DFT results

rhombohedral PdCu (space group #166); r2SCAN; density of states within about 0.4 eV of the Fermi level: 1.002 states/eV per atom
trigonal InAlWO₆ (space group #163); r2SCAN+D3(BJ); volume: 10.9 Å³/atom
tetragonal Ti₆IrPd (space group #139); HSE12s; volume: 15.9 Å³/atom
Ge6SiC (space group P3m1), +1.5% biaxial strain in the (0001) plane; PBEsol (remark: without LO-TO splitting); top optical phonon: 627 cm-1
tetragonal AgAlSiSe₄ (space group #82); PBEsol; energy of formation: -0.51 eV/atom
Hf4C3N (space group P4/mmm); vdW-DF-cx (remark: doubtful: it includes the strain energy of another functional's geometry); energy of formation: -1.35 eV/atom
orthorhombic PbSi₇C₂Ge₆ (space group #44), +1.6% strain along [001], no Poisson relaxation; r2SCAN; lowest optical phonon at the zone centre (negative if imaginary): 36.96 cm⁻¹
orthorhombic ordered AlP₀.₅As₀.₅ (space group #31); PBEsol; energy of formation: -0.50 eV/atom
cubic Sr₃AsBr₃ (space group #221); PET-MAD-S 1.6 (machine-learned potential); bulk modulus: 31 GPa
tetragonal KMgP (space group #129); PET-OMAD-S (machine-learned potential); energy of formation: -0.66 eV/atom
Ca2O2Cl3 (space group C2/m), -1% uniaxial strain along [100]; PBEsol; volume: 21.5 Å³/atom
AgSc4AlSe8 (space group P-42m); CAM-B3LYP; volume: 30.3 Å³/atom
theta-manganese mononitride (space group #139), (001)-plane biaxial strain: +0.8%; r2SCAN; lattice constant a: 3.000 Å; lattice constant c: 4.129 Å; density: 6.161 g/cm³; mean distance to the nearest neighbour: 2.064 Å; shortest distance from Mn to its first shell of neighbours: 2.064 Å; longest distance from Mn to its first shell of neighbours: 2.122 Å; vs experiment: unstrained MnN (I4/mmm): a = 2.994, c = 4.175 Å (synchrotron powder X-ray diffraction)
monoclinic Cd₂Zn₂STe₂Se (space group #6); HSE06; volume: 28.0 Å³/atom
layered hexagonal MgMoN₂, (0001)-plane biaxial strain: +1%; SevenNet-0+D3(BJ) (machine-learned potential); energy relative to the unstrained cell: 3.464 meV/atom; mean in-plane stress, positive in tension: 5.568 GPa
orthorhombic BaZnAgSnGe (space group #44); HSE06; lowest optical phonon at the zone centre (negative if imaginary): 35.24 cm⁻¹
orthorhombic TaSi₂ (tantalum disilicide) (space group #63); rev-vdW-DF2; density of states within about 0.2 eV of the Fermi level: 0.418 states/eV per atom
trigonal Mg₄HgZnO₆ (space group #164); B1WC; onset of strong absorption (10 per μm): 3.096 eV; reflectance at 589 nm: 12.07 %; refractive index at 589 nm: 2.065; extinction coefficient at 589 nm: 0.000; refractive index at 193 nm: 1.998; extinction coefficient at 193 nm: 0.498
orthorhombic CoIrGe₂ (space group #31), uniaxially strained by +1% along [010]; r2SCAN; volume: 14.4 Å³/atom
RuGaGe (space group F-43m); HSE06; density of states within about 0.2 eV of the Fermi level: 0.468 states/eV per atom; mean Fermi velocity: 8.436 10⁵ m/s; shear modulus (Hill average): 20.13 GPa; Young's modulus (Hill average): 57.74 GPa; elastic constant C11: 164.5 GPa; elastic constant C12: 137.4 GPa
rhombohedral lanthanum iron oxide (space group #167); vdW-DF-cx (remark: doubtful); energy of formation: -2.76 eV/atom; vs experiment: LaFeO3 (Pnma): formation enthalpy = -1351 kJ/mol (compiled experimental thermochemistry)
Au4Sn2Se3STe2 (space group P1); r2SCAN; energy of formation: -0.15 eV/atom
cubic MgCu₄Al (space group #216), in the MgCu₄In lattice; PET-OMat-S (machine-learned potential) (remark: without LO-TO splitting); top optical phonon: 299 cm-1
Sn3GeSi6 (space group R3m); r2SCAN; lattice constant a: 4.101 Å; lattice constant c: 50.51 Å; density: 4.044 g/cm³; mean distance to the nearest neighbour: 2.453 Å
trigonal Cd₃ZnS₃Te (space group #156); Stillinger-Weber (force field) (remark: without LO-TO splitting); top optical phonon: 439 cm-1
trigonal KSbS₂ (space group #164); PBEsol; lowest optical phonon at the zone centre (negative if imaginary): 55.71 cm⁻¹
orthorhombic PtPd₃Ge₂Si₂ (space group #38), in the PtNi₃Ge₂Si₂ lattice; BLYP; calculated band gap: 0.00 eV
In3Cr2NiO6 (space group C2/m); vdW-DF-cx+U (remark: not the ground state); density of states within about 0.4 eV of the Fermi level: 0.308 states/eV per atom; spin polarisation near the Fermi level: 84.42 %; largest spin moment on one atom: 2.928 μB
monoclinic TiNbS₃Se (space group #8); optB86b-vdW (remark: doubtful: it includes the strain energy of another functional's geometry); energy of formation: -1.24 eV/atom
alpha-PbO2 (space group Pbcn), +1% uniaxial strain along [100]; r2SCAN; lattice constant a: 5.096 Å; lattice constant b: 5.919 Å; lattice constant c: 5.457 Å; density: 9.653 g/cm³; mean distance to the nearest neighbour: 2.138 Å; shortest distance from O to its first shell of neighbours: 2.138 Å; vs experiment: PbO2 (Pbcn): a = 4.947, b = 5.951, c = 5.497 Å (diffraction, on the paper's own axes); unstrained PbO2 (α (columbite), Pbcn): density = 9.8 g/cm³ (X-ray)
Sn2GeSi (space group Pmm2); r2SCAN; lattice constant a: 4.242 Å; lattice constant b: 4.298 Å; lattice constant c: 6.116 Å; density: 5.035 g/cm³; mean distance to the nearest neighbour: 2.559 Å; shortest distance from Sn to its first shell of neighbours: 2.609 Å
tetragonal V₄GaGe (space group #123); r2SCAN; resistivity from phonons at 300 K (in the basal plane): 27.16 μΩ cm; resistivity from phonons at 300 K (along c): 89.75 μΩ cm; electron-phonon coupling constant λ: 0.268; electrons' mean free path at 300 K: 4.758 nm